Computed values

crystal & symmetry & method & result & experimental value \\
\hline
ordered Al0.25Ga0.75As0.25Sb0.75 & Pmm2, orthorhombic & DFT (PBEsol) & polycrystalline shear modulus in the Voigt-Reuss-Hill approximation 33.14 GPa; modulus of elasticity (Hill average) 83.13 GPa; Poisson's ratio (Voigt–Reuss–Hill average) 0.254; Vickers hardness HV from an empirical formula 5.005 GPa; polycrystalline longitudinal sound velocity 4.401 km/s & - \\
MgB2Se4 & I4/m, tetragonal & DFT (r2SCAN) & average electron effective mass 0.49 m_e & - \\
ZrSSe & P2_1/m, monoclinic & HSE06+D3 & calculated band gap 1.3 eV & ZrSSe (alloy, P-3m1): band gap 1.32 eV (optical absorption) \\
tantalum iridium germanide (TaIrGe) & F-43m, cubic & DFT (PBEsol) & directionally averaged hole effective mass (harmonic mean) 0.650 m_e; polycrystalline shear modulus in the Voigt-Reuss-Hill approximation 81.52 GPa; modulus of elasticity (Hill average) 217.2 GPa; single-crystal elastic constant C11 294.7 GPa; single-crystal elastic constant C12 176.6 GPa & - \\